We ran PBEsol on NaKGeF6 (#216) (remark: without LO-TO splitting) and found that its highest optical phonon frequency at Γ is 606 cm^-1.
When Ge (diamond, Fd-3m) is measured, the highest zone-centre phonon is 300.7 cm⁻¹ (single crystal, 298 K, Raman scattering). When Ge (germanium) (#139) is calculated with Tersoff (force field) (remark: without LO-TO splitting), the highest optical phonon frequency at Γ is 364 cm^-1.
When SnTi2PbO6 (#123) (under 6 GPa pressure) is calculated with SevenNet-l3i5 (machine-learned potential) (remark: without LO-TO splitting), the highest optical phonon frequency at Γ is 721 cm^-1.
When NiCo2Si6 (#164) (-3.6% equibiaxial strain in (0001)) is calculated with r²SCAN (remark: without LO-TO splitting), the highest optical phonon frequency at Γ is 416 cm^-1.
In experiments on unstrained BN (hexagonal, AA' stacking, P63/mmc), the highest zone-centre phonon is 1366 cm⁻¹ (Raman spectroscopy). When BN (boron nitride) (#187) (+1% equibiaxial strain in (0001)) is calculated with rev-vdW-DF2 (remark: without LO-TO splitting), the highest optical phonon frequency at Γ is 1291 cm^-1.
When ScPS4 (I-4) is calculated with LDA (remark: without LO-TO splitting), the highest optical phonon frequency at Γ is 541 cm^-1.
We ran PBE on ZnSiN2 (zinc silicon nitride) (#156) (biaxially strained by +2.4% in the (0001) plane, cell otherwise fixed) (remark: without LO-TO splitting) and found that its highest optical phonon frequency at Γ is 950 cm^-1.
We ran PET-MAD-S 1.6 (machine-learned potential) on Zn2Cd3CaS6 (#156) (remark: without LO-TO splitting) and found that its highest optical phonon frequency at Γ is 369 cm^-1.
Experiment gives Si0.5Ge0.5 (diamond-type random alloy, Fd-3m) a highest zone-centre phonon of 490 cm⁻¹ (film, 300 K, Raman scattering). We ran PET-MAD-S 1.6 (machine-learned potential) on SiGe (R-3m) (+1% biaxial strain in the (0001) plane, other dimensions held) (remark: without LO-TO splitting) and found that its highest optical phonon frequency at Γ is 461 cm^-1.
When ordered InP0.5Sb0.5 (#123) is calculated with PET-MAD-S 1.6 (machine-learned potential) (remark: without LO-TO splitting), the highest optical phonon frequency at Γ is 181 cm^-1.
When L10 PdPt (#123) is calculated with revTPSS (remark: without LO-TO splitting), the highest optical phonon frequency at Γ is 221 cm^-1.
When Ga3In3P2As4 (#8) is calculated with PET-OMat-S (machine-learned potential) (remark: without LO-TO splitting), the highest optical phonon frequency at Γ is 325 cm^-1.